First-principles data

## MAX-phase CGeV₂
vdW-DF2 results
isotropic shear modulus: 77.1 GPa
isotropic Young's modulus: 196 GPa
isotropic Poisson's ratio: 0.272
elastic constant C11: 225 GPa
elastic constant C12: 87.3 GPa
elastic constant C13: 112 GPa

## A15 Cr₃Ga [Pm-3n]
DFT-PBE results
net magnetic moment: 0.00 μB/atom

## manganese metasilicate clinopyroxene
DFT-PBE results
elastic constant C33: 230 GPa
elastic constant C44: 46.5 GPa
elastic constant C66: 22.1 GPa

## InF₃ (indium(III) fluoride) [R-3c]
r²SCANh results
calculated band gap: 6.22 eV
experiment: band gap = 8.2 eV

## B2 cesium auride
r²SCAN+rVV10, corrected for spin-orbit coupling results
formation energy: -0.26 eV/atom

## pyrite cobalt disulfide
vdW-DF3-opt2 results
isotropic shear modulus: 81.2 GPa
isotropic Young's modulus: 199 GPa
isotropic Poisson's ratio: 0.227
elastic constant C11: 238 GPa
elastic constant C12: 63.2 GPa
elastic constant C13: 63.2 GPa

## Y-124 (Y-124)
r²SCAN+U results
volume: 13.6 Å³/atom
experiment: volume = 13.47 Å³/atom (diffraction)

## S₃TaTl [Pnma]
HSE06+D3 results
calculated band gap: 0.72 eV
experiment: optical gap = 0.78 eV (at an unstated temperature)

## BiP₂S₇Tl₂ [C2/c]
DFT (LDA) results
volume: 23.7 Å³/atom
experiment: volume = 25.30 Å³/atom (175 K, diffraction)

## trigonal lithium hexafluorozirconate
r²SCANh results
remark: the highest polar mode's
TO phonon at Γ: 499 cm⁻¹

## B2 YIr [Pm-3m]
SCAN results
spin moment of Ir: 0.08 μB

## Pb5S2I6 [C2/m]
OFR2 results
lattice constant a: 14.390 Å
lattice constant b: 4.420 Å
lattice constant c: 14.624 Å
cell angle β: 98.23 degrees
experiment: a = 14.338, b = 4.437, c = 14.552 Å (single crystal, single-crystal X-ray diffraction, on the paper's own axes)

## NaYTe4O10 [P42/nbc], on the r2SCAN structure
PBE0 results
calculated band gap: 5.23 eV

## Ni (nickel)
rVV10 results
elastic constant C33: 277 GPa
elastic constant C44: 129 GPa
elastic constant C66: 129 GPa
experiment: C44 = 125 GPa (single crystal, 300 K)

## AlB2-type LuB2 [P6/mmm]
BEEF-vdW results
volume: 11.2 Å³/atom
experiment: volume = 11.26 Å³/atom (diffraction)

## LaNiO2 [P4/mmm]
PBE0 results
formation energy: -2.49 eV/atom

## Ti₃SiC₂ (titanium silicocarbide) [P6₃/mmc]
DFT (LDA) results
isotropic shear modulus: 155 GPa
isotropic Young's modulus: 373 GPa
isotropic Poisson's ratio: 0.201
elastic constant C11: 404 GPa
elastic constant C12: 101 GPa
elastic constant C13: 118 GPa
experiment: shear modulus = 142 GPa (polycrystal), Young's modulus = 343 GPa (300 K, resonant ultrasound spectroscopy), Poisson's ratio = 0.2 (298 K)

## GaF3 [R-3c]
PBE+D3 results
lattice constant a: 5.003 Å
lattice constant c: 13.261 Å
experiment: a = 5.012, c = 12.99 Å (293 K, diffraction)

## 1T-VSe2 [P-3m1]
rev-vdW-DF2 results
elastic constant C33: 42.4 GPa
elastic constant C44: 17.1 GPa
elastic constant C66: 53.6 GPa

## delta-AsNaSe₂
LAK results
volume: 27.5 Å³/atom
experiment: volume = 26.13 Å³/atom (diffraction)

## NaO₆ScSe₂ [Pnma]
HSE06+D3 results
formation energy: -1.82 eV/atom

## tetragonal magnesium fluoride
revTPSS results
bulk modulus: 96 GPa
experiment: bulk modulus = 101.6 GPa (rutile, isothermal, ultrasonic)

## B2 TiCo [Pm-3m]
DFT-r2SCAN results
formation energy: -0.41 eV/atom
experiment: formation enthalpy = -82.6 kJ/mol, or -0.428 eV/atom (298 K, direct synthesis calorimetry)

## D023 hafnium trialuminide
revPBE results
formation energy: -0.39 eV/atom
experiment: formation enthalpy = -0.3835 eV/atom (powder, 300 K, high-temperature direct drop calorimetry)

## IrO₂ (iridium dioxide) [P4₂/mnm]
r²SCAN+D4 results
net magnetic moment: 0.00 μB/atom

## PbFCl-type strontium chlorofluoride
rVV10 results
elastic constant C33: 79.1 GPa
elastic constant C44: 27.7 GPa
elastic constant C66: 30.8 GPa
experiment: C33 = 76.8 GPa (ultrasonic and Brillouin scattering), C44 = 28.7 GPa (ultrasonic and Brillouin scattering), C66 = 31.5 GPa (ultrasonic and Brillouin scattering)

## Mg3Cd [P63/mmc]
HSEsol results
formation energy: -0.08 eV/atom
experiment: formation enthalpy = -22 kJ/mol for Mg3Cd (D019)

## rock-salt CaSe [Fm-3m]
r²SCAN0 results
elastic constant C33: 118 GPa
elastic constant C44: 30.7 GPa
elastic constant C66: 30.7 GPa

## BiO₁₂Pb₃V₃ [Cc]
r²SCAN+D4 results
lattice constant a: 10.798 Å
lattice constant b: 15.262 Å
lattice constant c: 9.343 Å
cell angle β: 125.30 degrees

## γ-CsPbI3 [Pnma], on the r2SCAN+rVV10 structure
HLE17 results
calculated least direct gap: 2.47 eV

## chalcopyrite zinc germanium arsenide
vdW-DF2 results
isotropic shear modulus: 30.4 GPa
isotropic Young's modulus: 74.5 GPa
isotropic Poisson's ratio: 0.227
elastic constant C11: 73.8 GPa
elastic constant C12: 31.0 GPa
elastic constant C13: 31.5 GPa

## B₆Na₃O₁₃V [P2₁2₁2₁]
vdW-DF2 results
volume: 11.1 Å³/atom
experiment: volume = 10.77 Å³/atom (273 K, diffraction)